{"compound": "Sr2SnTiO6", "space_group": "P4/mmm", "method": "r2SCAN meta-GGA", "remark": "doubtful", "effective mass of electrons [mₑ]": 0.70}
{"compound": "niobium pentoxide", "space_group": "P2/m", "method": "GGA-PBEsol", "E_form [eV per atom]": -2.69, "experiment": "formation enthalpy = -454 kcal/mol, or -2.812 eV/atom (high-temperature form, 298 K)"}
{"compound": "Li3Ga2FeS6", "system": "2D form", "method": "PET-OMat-S (machine-learned potential)", "remark": "not the ground state", "E_form [eV per atom]": -0.74}
{"compound": "C", "space_group": "Fd-3m", "system": "-3% uniaxial strain along [001]", "method": "GGA-PBE", "lowest optical phonon frequency at Γ (imaginary shown as negative) [cm-1]": 1315}
{"compound": "wurtzite InAs", "space_group": "P63mc", "system": "+1% biaxial strain in the (0001) plane", "method": "HSE06 hybrid DFT", "calculated min. direct gap [eV]": 0.469, "experiment": "InAs (wurtzite, P63mc): band gap = 0.48 eV (nanostructure, 10 K, polarized photocurrent spectroscopy)"}
{"compound": "ordered Al0.75In0.25P", "space_group": "Amm2", "system": "+2.25% [100] uniaxial strain, lateral dimensions fixed", "method": "HSE06@PBE", "calculated bandgap [eV]": 2.26}
{"compound": "ordered Mg3P0.5As1.5", "space_group": "R-3m", "method": "SevenNet-0 (machine-learned potential)", "VRH shear modulus G [GPa]": 29.93, "Young's modulus E in the Hill approximation [GPa]": 76.11, "single-crystal elastic constant C11 [GPa]": 94.12, "single-crystal elastic constant C12 [GPa]": 34.58, "single-crystal elastic constant C13 [GPa]": 34.49, "single-crystal elastic constant C33 [GPa]": 104.8}
{"compound": "AuCu3Sn4", "space_group": "P2/m", "method": "LAK", "remark": "doubtful: it includes the strain energy of another functional's geometry", "E_form [eV per atom]": 0.13}
{"compound": "BiSbSeTe2", "system": "sheet", "method": "HSE06@PBE", "remark": "doubtful", "electron affinity (EA) [eV]": 3.93}
{"compound": "ordered Si0.5Sn0.5", "space_group": "P3m1", "system": "-2% biaxial strain parallel to (11-20)", "method": "MACE-MPA-0 (machine-learned potential)", "atomic volume [Å3/atom]": 26.8}
{"compound": "ZrC2", "space_group": "I4_1/amd", "system": "constrained to the ZrO2 lattice", "method": "revTPSS", "electronic density of states near the Fermi level (within about 0.2 eV) [states/eV per atom]": 0.489}
{"compound": "KAg2Cl3", "space_group": "Immm", "method": "GGA-PBEsol", "E_form [eV per atom]": -0.92}
{"compound": "VWSi4", "space_group": "C2/m", "system": "+1% [010] uniaxial strain", "method": "GGA-PBEsol", "electronic density of states near the Fermi level (within about 0.2 eV) [states/eV per atom]": 0.326, "strain energy E_s [meV per atom]": 0.972, "longitudinal stress in uniaxial tension (+) or compression (−) [GPa]": 2.495}
{"compound": "SnGeSb2TeSe4", "space_group": "Cm", "method": "GGA-PBEsol", "remark": "doubtful: it includes the strain energy of another functional's geometry", "E_form [eV per atom]": -0.21}
{"compound": "Ru2SnSeS2", "space_group": "Pc", "system": "+1% [010] uniaxial strain", "method": "GGA-PBEsol", "strain energy E_s [meV per atom]": 1.296, "longitudinal stress in uniaxial tension (+) or compression (−) [GPa]": 2.489}
{"compound": "zinc selenide", "system": "+1% [111] uniaxial strain", "method": "GGA-PBEsol", "remark": "doubtful", "ε(0)": 10.4, "experiment": "unstrained ZnSe (cubic, F-43m): static permittivity = 9.1 (300 K)"}